* sodium niobium sulfide (NaNbS2) in P63/mmc, (10-10) biaxial strain, ε = -1.2%: PET-MAD-S 1.6 (machine-learned potential) (remark: without LO-TO splitting) highest phonon wavenumber at q = 0 (without LO–TO splitting) 412 cm^-1
* InBP2 in P-4m2, (001) biaxial strain, ε = +1%: DFT (PBE) (remark: without LO-TO splitting) highest phonon wavenumber at q = 0 (without LO–TO splitting) 623 cm^-1
* t-hafnia, (001) biaxial strain, ε = -2%: PET-OMAD-S (machine-learned potential) (remark: without LO-TO splitting) highest phonon wavenumber at q = 0 (without LO–TO splitting) 698 cm^-1; vs observed: unstrained HfO2 (P21/c): highest zone-centre phonon 773 cm⁻¹ (Raman scattering)
* AuScF4 in R-3m: DFT (PBE) (remark: without LO-TO splitting) highest phonon wavenumber at q = 0 (without LO–TO splitting) 444 cm^-1
* titanium niobium nitride (TiNb2N3) in C2/m: DFT (PBE) (remark: without LO-TO splitting) highest phonon wavenumber at q = 0 (without LO–TO splitting) 592 cm^-1
* Sn3SeTe2 in P-3m1: PET-OMAD-S (machine-learned potential) (remark: without LO-TO splitting) highest phonon wavenumber at q = 0 (without LO–TO splitting) 136 cm^-1
* cubic scandium mononitride: DFT (r2SCAN) (remark: without LO-TO splitting) highest phonon wavenumber at q = 0 (without LO–TO splitting) 306 cm^-1; vs observed: ScN (Fm-3m): highest zone-centre phonon 340.7 cm⁻¹ (film, spectroscopic ellipsometry)
* lanthanum scandium aluminum oxide (LaScAl2O6) in Imm2: DFT (PBEsol) (remark: without LO-TO splitting) highest phonon wavenumber at q = 0 (without LO–TO splitting) 748 cm^-1
* lanthanum aluminum telluride (LaAlTe3) in P3m1: MACE-MPA-0+D3(BJ) (machine-learned potential) (remark: without LO-TO splitting) highest phonon wavenumber at q = 0 (without LO–TO splitting) 358 cm^-1
* yttrium scandium aluminum nitride (Y2ScAlN4) in P2/m: DFT (PBEsol) (remark: without LO-TO splitting) highest phonon wavenumber at q = 0 (without LO–TO splitting) 638 cm^-1
* cadmium indium tin oxide (CdIn2SnO6) in P-3m1: MACE-MPA-0+D3(BJ) (machine-learned potential) (remark: without LO-TO splitting) highest phonon wavenumber at q = 0 (without LO–TO splitting) 571 cm^-1
* Cd5S2Se2Te in I-4m2: Stillinger-Weber (force field) (remark: without LO-TO splitting) highest phonon wavenumber at q = 0 (without LO–TO splitting) 372 cm^-1
* WO3 in Pm-3m, -0.5% biaxial strain in the (001) plane: DFT (PBE) (remark: without LO-TO splitting) highest phonon wavenumber at q = 0 (without LO–TO splitting) 581 cm^-1
* rock-salt ZrC in Fm-3m: PET-OMat-S (machine-learned potential) (remark: without LO-TO splitting) highest phonon wavenumber at q = 0 (without LO–TO splitting) 360 cm^-1; vs observed: zone-centre TO phonon 13 THz (zone-centre optical mode, TO and LO not distinguished)
* lanthanum copper oxyselenide in P4/nmm, (001) biaxial strain, ε = -2.4%: DFT (PBEsol) (remark: without LO-TO splitting) highest phonon wavenumber at q = 0 (without LO–TO splitting) 466 cm^-1
* GeSb2Se2Te2 in Pmm2: PET-OMAD-S (machine-learned potential) (remark: without LO-TO splitting) highest phonon wavenumber at q = 0 (without LO–TO splitting) 207 cm^-1